[r2SCAN meta-GGA] Y2PdIn8 (P4/mmm): In 5p orbital occupancy per atom = 2.0, occupied In 5p band center relative to the Fermi level = -3.30 eV
[r2SCAN meta-GGA] Sr₃Pd₂Sn₇ (Cmmm): product of resistivity and electron mean free path along the least favourable axis = 37.8 ×10⁻¹⁶ Ω m²
[r2SCAN meta-GGA] PaCo₆Si₄ (P6̄m2): net magnetization = 0.00 Bohr magnetons per atom
[r2SCAN meta-GGA] NiIrCuGa (F4̄3m): bare conduction-electron plasma energy Ep = 5.19 eV, ħω of the lowest plasmon = 15.22 eV, localized surface plasmon resonance quality factor −ε1/ε2 at 633 nm = 0.22, solar absorptivity of the opaque material = 40 %, visible light transmittance of a 10 nm film = 26 %, mean imaginary dielectric constant ε₂ due to interband transitions at wavelengths of 800 to 2500 nm = 32
[r²SCAN+U] Cs2Cu3CrF12 (R-3m): saturation magnetization = 0.051 T, P(EF) = 22 %
[r²SCAN + spin-orbit coupling] FrAuH₂ (R3̄m): valence-band spin splitting = 0.00 meV, valence-band spin-splitting coefficient α = 0.00 eV Å, conduction-band spin splitting = 0.00 meV, conduction-band spin-splitting coefficient α = 0.00 eV Å
[r²SCAN+U+rVV10] BiCu3O2(SeO3)2Cl (Pmmn): valence band edge splitting ΔEv between spin channels = 0.02 eV, onset of opposite-spin states above the bottom of the conduction band = 1.85 eV
[HSE06 hybrid DFT] MnCmGeO5 (P-1): theoretical energy gap = 2.94 eV
[r²SCAN+rVV10] KAgAl2Br8 (P-3): electron DOS mass mde = 0.35 mₑ, effective density of states at the conduction band edge at 300 K = 5.3e+18 cm^-3, energy difference between the first and second conduction bands = 1.44 eV, hole effective mass = 4.1 mₑ, mdh* = 8.8 mₑ, VB effective density of states at 300 K = 6.5e+20 cm^-3
[r2SCAN meta-GGA] EuNi2 (Fd-3m): Eu 5d partial density of states at the Fermi level per eV per Eu atom = 0.39, Eu 4f partial density of states at the Fermi level per eV per Eu atom = 1.01, Ni 3d partial density of states at the Fermi level per eV per Ni atom = 0.92
[HSE06 hybrid DFT] EuCu3Fe4O12 (Im-3): theoretical energy gap = 2.00 eV [expt.: band gap 0.12 eV (A-site ordered quadruple perovskite, low-temperature antiferromagnetic insulator, ceramic, infrared reflectivity)]
[r2SCAN meta-GGA] PaSiO4F (C2/m): Bader partial charge averaged over Pa sites = 3.18 e, Bader partial charge averaged over Si sites = 3.33 e, Bader partial charge averaged over O sites = -1.44 e, Bader partial charge averaged over F sites = -0.73 e
[r2SCAN meta-GGA] Mn₂RhN (R3̄m): mean Mn Bader volume = 9.4 Å^3, mean Rh Bader volume = 17.6 Å^3, mean N Bader volume = 9.9 Å^3
[r2SCAN meta-GGA] V₁₀Mo (C2/m): mean V Bader volume = 13.0 Å^3, mean Mo Bader volume = 19.4 Å^3
[r²SCAN+rVV10] SiTe2 (P21/c): Bader partial charge averaged over Si sites = 0.87 e, Bader partial charge averaged over Te sites = -0.43 e
[r2SCAN meta-GGA] CaFe₂Al₁₀ (Cmcm): Bader partial charge averaged over Ca sites = 1.29 e, Bader partial charge averaged over Fe sites = -3.20 e, Bader partial charge averaged over Al sites = 0.51 e